First-principles data

## CdI2-type O2Pt, sheet, 3-layer-thick film
DFT (LDA) results
computed band gap: 1.4 eV
experiment: O2Pt (P-3m1): band gap 1.3 eV (film, optical)

## RuCoNi intermetallic (space group P3m1, trigonal)
DFT-PBEsol results
computed band gap: 0.0 eV

## LiP5 (space group Pna21), (100) surface, 15.7 Å film
HSE06@PBE results
computed band gap: 1.4 eV

## GeN4Si2 (space group P21/m, monoclinic), (010) face, film 7.4 angstroms in thickness
HSE06@PBE results
computed band gap: 2.2 eV

## alpha-GaLiO2 (space group R-3m, rhombohedral), (11-20) face, film 4.4 angstroms in thickness
DFT-PBEsol results
computed band gap: 2.0 eV
experiment: bulk GaLiO2 (orthorhombic, Pna21): band gap 5.6 eV

## aluminum antimonide (AlSb)
DFT (LDA) results
computed band gap: 1.2 eV
experiment: band gap 1.58 eV (indirect)

## Sb2SnTe4 (space group R-3m, rhombohedral), sheet, 2-layer-thick film
optB88-vdW results
computed band gap: 0.4 eV

## TiO2 (space group Pnma), (001) surface, 13.5 Å film
DFT-PBE results
computed band gap: 2.6 eV
experiment: bulk TiO2 (phase not stated): band gap 3.2 eV (pure)

## PdTaNbSe6 (space group Cm), sheet, 1 layer
DFT-PBE results
computed band gap: 0.0 eV

## scandium vanadium germanide (ScVGe4) (space group F222, orthorhombic), (110) face, film 8.7 angstroms in thickness
DFT-PBEsol results
computed band gap: 0.0 eV

## ordered Sn0.2Ge0.8 (space group C2/m, monoclinic)
DFT-PBE results
computed band gap: 0.0 eV

## indium gallium aluminum oxide (In2GaAlO6) (space group Cm, monoclinic)
HSE06@PBE results
computed band gap: 3.8 eV

## Zn3SSe2 (space group P63mc), (10-10) surface, 6.9 Å film
RPBE+U results
computed band gap: 2.3 eV

## ordered Zn0.25Cd0.75S (space group P-43m, cubic)
HSE06@PBE results
computed band gap: 2.3 eV

## SnGeTe2 (space group Pm)
GW (G0W0@PBE) results
computed band gap: 0.2 eV

## CuPt-ordered InP0.5As0.5, (11-20) face, film 8.4 angstroms in thickness
hybrid DFT (HSE06) results
computed band gap: 1.8 eV